First-principles data

crystal	symmetry	system	functional	remark	result	expt.
LuO4W	#13	P = 20 GPa	PET-OMAD-S (machine-learned potential)	without LO-TO splitting	highest Γ-point phonon frequency 815 1/cm	-
Ba2BiO6Ta	#12	ε_biax = +3% in the (100) plane, all other strains zero	optB88-vdW	-	calculated Eg 2.58 eV	Ba2BiO6Ta (R-3): band gap = 3.2 eV (film, 40 nm, optical absorption)
AlPSiSe	P3m1	-	r²SCAN+D3(BJ)	-	E_form -0.47 eV atom⁻¹	-
ordered ZnSn0.5Ge0.5N2	#82	-	B3LYP	-	bulk modulus B 154 GPa	-
Al3BaZn	#107	-	MACE-MPA-0 (machine-learned potential)	-	mean atomic volume 23.0 Å³ per atom	-
CGeNbTi	#187	-	PET-OMat-S (machine-learned potential)	-	bulk modulus B 173 GPa	-
AuNiO2	R-3m	-	GGA-PBEsol	-	mean atomic volume 11.2 Å³ per atom	-
Ba2La2O2S3	#12	-	r²SCAN	-	mean S–neighbor distance (5 nearest neighbors) 3.131 Å	-
AuCaSrZn	#38	-	HSE	-	calculated Eg 0.00 eV	-
LiTe2Y	#141	-	HSEsol+SOC	-	mean atomic volume 27.9 Å³ per atom	-
Ge2Os3Sc3Si	#189	-	vdW-DF2	-	average DOS within approximately ±0.2 eV of the Fermi level 0.237 states/eV per atom	-
BaCaMgTe3	#63	-	GGA-PBEsol	-	orientationally averaged effective hole mass (harmonic average) 0.414 m_0	-